According to LDA, MnP-type nickel monosilicide (#62) has a volume of 11.5 Å³/atom. In experiments on it, the volume is 12.09 Å³/atom (diffraction). According to PBEsol+D3(BJ)+SOC, cubic Laves phase lanthanum dialuminide (pressurized to 1.5 GPa) has a density of states within about 0.2 eV of the Fermi level of 0.614 states/eV per atom. At the Stillinger-Weber (force field) level, HgZnSSe (#156) shows a volume of 23.8 Å³/atom. At the GGA-PBEsol level, spinel cobalt(II,III) oxide ((111)-plane biaxial strain: -2.25%) (remark: not the ground state) shows a volume of 8.9 Å³/atom. In experiments on unstrained Co3O4 (Fd-3m), the volume is 9.43 Å³/atom (301 K, diffraction). At the r2SCAN+D3(BJ) level, Ag2CdTl (Pmm2) shows a density of states within about 0.2 eV of the Fermi level of 0.291 states/eV per atom and a mean Fermi velocity of 10.55 10⁵ m/s. At the PBE+D3(BJ) level, NbWS3Se (#156) (remark: doubtful: the average over energy may be far from the value at the Fermi level itself, and can even change the other way) shows a density of states within about 0.2 eV of the Fermi level of 0.451 states/eV per atom. According to r²SCAN, Na2TaNbO6 (#123) has a lowest optical phonon at the zone centre (negative if imaginary) of -163.1 cm⁻¹. According to r²SCAN, a 2D sheet of germanium monosulfide has an ionization energy of 5.30 eV. According to r²SCAN, rock-salt silver chloride (#225) ((111)-plane biaxial strain: +0.8%) has an energy relative to the unstrained cell of 0.170 meV/atom and a mean in-plane stress, positive in tension of 0.217 GPa. At the rSCAN level, GdNi2B2C (I4/mmm) shows a net moment of 1.20 μB/atom. Measurements on it find a saturation moment per atom of 1.2 μB (single crystal, in a saturating field, 1.5 K, extraction magnetometry). At the GGA-PBEsol level, In3P2As (#44) shows a lattice constant a of 4.208 Å, a lattice constant b of 12.62 Å, a lattice constant c of 5.943 Å, a density of 5.065 g/cm³ and a mean distance to the nearest neighbour of 2.559 Å. According to GGA-PBEsol, Mg2Ni (#180) (pressurized to 20 GPa) has a volume of 13.8 Å³/atom. At the SevenNet-0 (machine-learned potential) level, InGa3Sb4 (#38) (remark: without LO-TO splitting) shows a top optical phonon of 177 cm-1. According to GGA-PBEsol, KNaO8I2 (#166) has a volume of 17.0 Å³/atom. At the GGA-PBE level, YAlBN3 (#156) (remark: doubtful: it includes the strain energy of another functional's geometry) shows an energy of formation of -0.85 eV/atom. At the GGA-PBE level, HfCrN2 (#123) shows an energy of formation of -1.09 eV/atom. At the r²SCAN level, GeSi2O6 (#21) ((001)-plane biaxial strain: -2.25%) shows a calculated smallest direct gap of 5.266 eV. At the LDA level, HfTi3Si4 (#6) ((001)-plane biaxial strain: -2%) shows a density of states within about 0.2 eV of the Fermi level of 0.310 states/eV per atom. According to SevenNet-l3i5 (machine-learned potential), In2CO (#156) has an elastic constant C44 of 41.56 GPa, a Poisson's ratio (Hill average) of 0.327, a longitudinal speed of sound in a polycrystal of 4.755 km/s, a transverse speed of sound in a polycrystal of 2.413 km/s and an elastic Debye temperature of 314.3 K. According to GGA-PBEsol, Rb2Zn3GeAs4 (C222) has a lattice constant a of 5.756 Å, a lattice constant b of 14.56 Å, a lattice constant c of 5.748 Å, a density of 5.099 g/cm³ and a mean distance to the nearest neighbour of 2.728 Å. At the PBE+U level, EuCd3Zn8 (#141) shows a largest spin moment on one atom of 6.740 μB. At the r²SCAN level, Ba2BiNbO6 (#38) shows a volume of 16.9 Å³/atom. According to GGA-PBE, Ge3Si (P-3m1) (+0.8% uniaxial strain along [0001]) has a mean transverse strain of -0.105 %. According to PET-OMAD-S (machine-learned potential), fluorite-type cobalt disilicide ((001)-plane biaxial strain: -0.75%) has an energy relative to the unstrained cell of 1.215 meV/atom and a mean in-plane stress, positive in tension of -2.074 GPa. According to GGA-PBEsol, YHfFe2Co2 (#44) has a net moment of 0.83 μB/atom. According to PW91, TiNb3Co4 (#123) ((001)-plane biaxial strain: -2%) has a net moment of 0.73 μB/atom. According to GGA-PBE, NbTiSi2 (Cmmm) (on the lattice of HfTiSi2) (remark: doubtful) has a mean Fermi velocity of 3.793 10⁵ m/s. According to SevenNet-0 (machine-learned potential), CaPd5 (P6/mmm) (+1.6% biaxial strain in the (0001) plane) has an energy relative to the unstrained cell of 4.477 meV/atom and a mean in-plane stress, positive in tension of 2.349 GPa. According to RPBE, WMoO4 (#65) ([010] axis strained uniaxially by -0.75%) has a density of states at the Fermi level of 0.311 states/eV per atom. According to r²SCAN, CsCuVO4 (P31c) has a calculated gap between filled and empty bands at the mesh's k-points, which can be wider than the band gap (0 if under 0.1 eV) of 0.00 eV. According to GGA-PBE, TeMoO6 (P4/mmm) (at 1.5 GPa) (remark: doubtful: the average over energy may be far from the value at the Fermi level itself, and can even change the other way) has a density of states within about 0.2 eV of the Fermi level of 0.111 states/eV per atom. According to PBE+U, MnZn7Ge4O16 (#2) has a volume of 12.1 Å³/atom.